Calculated properties

[DFT-r2SCAN] Co7Mo3Nb2W (R3m, #160): net spin moment = 0.87 μ_B/atom
[PBE+U] Co4Ta2O9 (P-3c1): net spin moment = 0.80 μ_B/atom
[DFT-PBEsol] face-centered cubic cobalt metal: net spin moment = 1.61 μ_B/atom; vs expt.: saturation moment per atom = 1.7 μB (close-packed cubic)
[DFT-r2SCAN] VMoN2 (P4/mmm, #123), on the lattice of NbVN2 (remark: doubtful): net spin moment = 0.14 μ_B/atom
[DFT-PBE] ZnMn2Te4 (Fd-3m), +0.75% biaxial strain in the (111) plane: net spin moment = 1.12 μ_B/atom
[PBE+U] bismuth iron oxide (R3m, #160): net spin moment = 0.00 μ_B/atom; vs expt.: BiFeO3 (perovskite): saturation moment per atom = 0.01 μB (in a saturating field, 5 K, weak ferromagnetism of canted antiferromagnet, epitaxial film, SQUID magnetometry)
[DFT-PBE] CaCu5-type Co5La, +2% biaxial strain in the (0001) plane, other dimensions held: net spin moment = 1.17 μ_B/atom; vs expt.: unstrained Co5La (P6/mmm): saturation moment per atom = 1.21 μB
[SCAN] strontium nickel tungstate (P4/mcc, #124) (remark: not the ground state): net spin moment = 0.20 μ_B/atom
[DFT-HSE06] MnGa2S4 (I-4), spins ferromagnetic: net spin moment = 0.71 μ_B/atom
[DFT-PBE] iron palladium (R-3m, #166): net spin moment = 1.60 μ_B/atom; vs expt.: Fe0.5Pd0.5 (alloy, Fm-3m): saturation moment per atom = 1.586 μB
[DFT-HSE06] lead nickel tungstate (Fm-3m, #225), -1% uniaxial strain along [001]: net spin moment = 0.20 μ_B/atom
[DFT-PBEsol] Pt3Co3Fe2 (P4mm, #99), +0.5% uniaxial strain along [100]: net spin moment = 1.45 μ_B/atom
[DFT-PBEsol] ordered MnSe0.5Te0.5 (C222, #21), -1% uniaxial strain along [001]: net spin moment = 0.00 μ_B/atom
[DFT-PBE] Co4NbW (F-43m, #216): net spin moment = 0.12 μ_B/atom
[DFT-PBE] FeSbAsS (P4/nmm, #129): net spin moment = 0.47 μ_B/atom
[DFT-r2SCAN] Al8Cu3Ni2Co3 (Pmm2, #25): net spin moment = 0.11 μ_B/atom
[DFT-r2SCAN] Ca2CdCo3O6 (Fmmm): net spin moment = 0.00 μ_B/atom
[WC] Co2RhIr (Cm, #8), +2% uniaxial strain along [010]: net spin moment = 0.64 μ_B/atom
[DFT (LDA)] ReMo2HfS8 (P3m1, #156): net spin moment = 0.00 μ_B/atom
[DFT-PBE] RuTiSr2O6 (I4/m, #87), -2.4% biaxial strain in the (100) plane (remark: doubtful): net spin moment = 0.20 μ_B/atom
[DFT-PBEsol] MnNa2F6 (Fm-3m, #225): net spin moment = 0.33 μ_B/atom
[DFT-PBE] MnSnSe3 (R3), -1% uniaxial strain along [0001]: net spin moment = 0.69 μ_B/atom
[DFT-PBEsol] TiRuSrBaO6 (F-43m, #216): net spin moment = 0.20 μ_B/atom
[DFT-PBEsol] PtNi (R-3m, #166), +4.5% shear strain between [0001] and [11-20]: net spin moment = 0.50 μ_B/atom; vs expt.: unstrained PtNi (disordered, Fm-3m): saturation moment per atom = 0.25 μB (disordered, vibrating sample magnetometer)
[PBE+U] W2VLiO9 (P-3m1, #164): net spin moment = 0.00 μ_B/atom
[PBE+rVV10L] CoRu3 (Imm2, #44), -1.5% uniaxial strain along [010]: net spin moment = 0.17 μ_B/atom
[DFT-PBEsol] VCuKN2 (P-4m2, #115), -1% uniaxial strain along [110]: net spin moment = 0.15 μ_B/atom
[DFT-PBE] V4Mn3PbO12 (Im-3, #204), on the lattice of CaMn3V4O12: net spin moment = 0.95 μ_B/atom
[DFT-PBEsol] FeCoMn (P3m1) (remark: doubtful): net spin moment = 0.07 μ_B/atom
[DFT-PBEsol] manganese monoarsenide (P63/mmc, #194), started as P63/mmc: net spin moment = 1.24 μ_B/atom; vs expt.: saturation moment per atom = 1.7 μB (hexagonal NiAs-type, single crystal, 0 K, magnetization)
[PBE+U] NiGd4As (P4/mcc, #124): net spin moment = 5.17 μ_B/atom
[DFT-PBE] In2CuGeO6 (P-6m2, #187): net spin moment = 0.00 μ_B/atom